When intermetallic RhCo (P-6m2) (biaxial ε_∥ = -1.2%, (10-10) plane) is calculated with vdW-DF, the volume is 13.3 Å³/atom.

When intermetallic AuAg2CuIn12 (Pmm2) is calculated with r2SCAN meta-GGA, the volume is 24.5 Å³/atom.

When KNaBiNbO6 (Pmmm) is calculated with DFT (PBEsol), the volume is 13.8 Å³/atom.

When BaPbN2C2S2Cl2 (Pm) is calculated with DFT (PBEsol), the volume is 21.4 Å³/atom.

When delafossite LuAgO2 (R-3m) is calculated with PET-OMAD-S (machine-learned potential), the volume is 15.3 Å³/atom.

We ran PET-OMat-S+D3(BJ) (machine-learned potential) on Sb2S3 (C2/m) and found that its volume is 23.9 Å³/atom. When Sb2S3 (Pnma) is measured, the volume is 24.16 Å³/atom (diffraction).

We ran DFT (PBE) on In2GaAlO6 (indium gallium aluminum oxide) (P-6m2) (biaxial ε_∥ = +1.5%, (11-20) plane) and found that its volume is 11.8 Å³/atom.

We ran DFT-LDA on NaTl-type LiCd (Fd-3m) and found that its volume is 16.9 Å³/atom.

We ran PET-OMat-S (machine-learned potential) on Ga3P2Sb (P3m1) and found that its volume is 23.7 Å³/atom.

When In6P5As (C222) (+2.4% biaxial strain in the (001) plane) is calculated with r2SCAN meta-GGA, the volume is 26.7 Å³/atom.

We ran DFT-LDA on PbSn3O4 (Cm) and found that its volume is 17.0 Å³/atom.

When Ta5Ge3 (I4/mcm) (+0.5% uniaxial strain along [110]) is calculated with PET-OMat-S (machine-learned potential), the volume is 16.8 Å³/atom.

We ran DFT (PBEsol) on TiTaVSi6 (titanium tantalum vanadium silicide) (P2) and found that its volume is 13.5 Å³/atom.

When Al3B3N5P (P3m1) (under 2 GPa pressure) is calculated with r2SCAN+D3(BJ), the volume is 9.5 Å³/atom.

We ran DFT (PBE) on TmMnAl9 (P63/mmc) and found that its volume is 17.5 Å³/atom.

We ran PET-OMat-S (machine-learned potential) on ZnSnSSe (Amm2) (at 6 GPa) and found that its volume is 20.5 Å³/atom.

When HgZn3S2Te2 (P3m1) (biaxial ε_∥ = -2%, (0001) plane) is calculated with Stillinger-Weber (force field), the volume is 24.9 Å³/atom.

When CrVO4 (chromium vanadium oxide) (P-42_1m) is calculated with DFT (PBE), the volume is 9.9 Å³/atom. Experimentally, CrVO4 (Cmcm) has a volume of 11.38 Å³/atom (diffraction).

We ran DFT-LDA on HgTe (P3221) (-2.25% uniaxial strain along [1-100]) and found that its volume is 28.6 Å³/atom. When unstrained HgTe (F-43m) is measured, the volume is 34.01 Å³/atom (diffraction).

When Ni2SiO4 spinel (biaxial ε_∥ = -1.2%, (111) plane) is calculated with MACE-MPA-0 (machine-learned potential), the volume is 9.5 Å³/atom. In the lab, unstrained Ni2SiO4 (Fd-3m) shows a volume of 9.30 Å³/atom (296 K, diffraction).

When Sc2YN3 (I4/mmm) (-0.8% biaxial strain in the (001) plane) is calculated with DFT (PBEsol), the volume is 12.2 Å³/atom.

We ran DFT (PBEsol) on LaInN2 (lanthanum indium nitride) (P4/mmm) and found that its volume is 15.7 Å³/atom.

We ran MACE-MPA-0 (machine-learned potential) on La2RuAlO6 (I4/m) (+2.4% uniaxial strain along [001]) and found that its volume is 12.0 Å³/atom.

We ran PET-OMAD-S (machine-learned potential) on SnGe2SeTe2 (P3m1) (biaxial ε_∥ = +1.5%, (0001) plane) and found that its volume is 26.6 Å³/atom.